| Crystal | Symmetry | Case | expt. | Functional | Theoretical min. direct gap [eV] |
|---|---|---|---|---|---|
| KCu3S2 | C2/m | r2SCAN-optimized structure | band gap 1.46 eV (powder, UV-vis absorption) | r2SCANh | 1.51 |
| KF | Fm-3m | - | band gap 10.8 eV (rock salt, mostly low-temperature values) | B3LYP | 8.23 |
| La4Cu6MnS10 | P-1 | r2SCAN-optimized structure | - | LC-ωPBE | 7.19 |
| vacancy-ordered double perovskite Cs2TeBr6 | - | using the r2SCAN-rVV10 relaxed structure | - | evGW0 | 3.87 |